Compound & Symmetry & Case & lab value & Method & Remark & Result \\
\hline
Ge5SSe3Te & R3m & - & - & r²SCAN & without LO-TO splitting & maximum zone-center phonon frequency (no LO-TO splitting) 254 1/cm \\
MgY2ZrN4 & I-42m & - & - & PBE0 & - & calculated minimum direct band gap 4.046 eV; Voigt–Reuss–Hill shear modulus 40.55 GPa; VRH-averaged elastic modulus E 109.4 GPa; C11 151.4 GPa; C12 102.7 GPa; C13 108.7 GPa \\
SnHf2SiO8 & C2/m & - & - & r²SCAN & - & hole effective mass m_h* harmonically averaged over directions 1.877 m_0; Voigt–Reuss–Hill shear modulus 122.7 GPa; VRH-averaged elastic modulus E 313.6 GPa; polycrystalline shear wave velocity 3.949 km/s; Debye temperature (elastic) 586.9 K \\
W4Rh & I4/mmm & - & - & MACE-MPA-0 (machine-learned potential) & - & V/N 15.6 A^3/atom \\
Ga4AlAs2Bi3 & Imm2 & - & - & WC & - & N(E) within ~0.2 eV of E_F 0.044 states/eV per atom \\
TaZn2Sb & I-4m2 & - & - & GGA-PBEsol & - & Debye temperature (elastic) 337.1 K \\
Ge2BiSbTe5 & R3m & - & - & rVV10 & without LO-TO splitting & maximum zone-center phonon frequency (no LO-TO splitting) 172 1/cm \\
chalcopyrite MgSiN2 & I-42d & - & MgSiN2 (Pna21): shear modulus 113 GPa (powder), Young's modulus 281 GPa (powder) & r²SCAN & - & Voigt–Reuss–Hill shear modulus 107.9 GPa; VRH-averaged elastic modulus E 272.3 GPa; C11 329.8 GPa; C12 100.4 GPa; C13 163.2 GPa \\
CeCo2P2 & I4/mmm & - & - & r²SCAN & doubtful & N(E) within ~0.4 eV of E_F 0.864 states/eV per atom; DOS spin polarization near E_F -45.13 %; highest Γ-point phonon frequency of the simulation cell 377.0 1/cm; maximum site-projected spin moment 1.073 μ_B \\
RbBrF2 & P63/mmc & - & - & GGA-PBEsol & - & low-frequency dielectric constant 5.4 \\
Sr2Ag2SiGe & P4mm & - & - & GGA-PBEsol & - & V/N 23.9 A^3/atom \\
SiO2 & C2 & (010) biaxial strain, ε = -0.8% & unstrained SiO2 (P42/mnm): highest zone-centre phonon 966.2 cm⁻¹ (Raman) & GGA-PBEsol & without LO-TO splitting & maximum zone-center phonon frequency (no LO-TO splitting) 1194 1/cm \\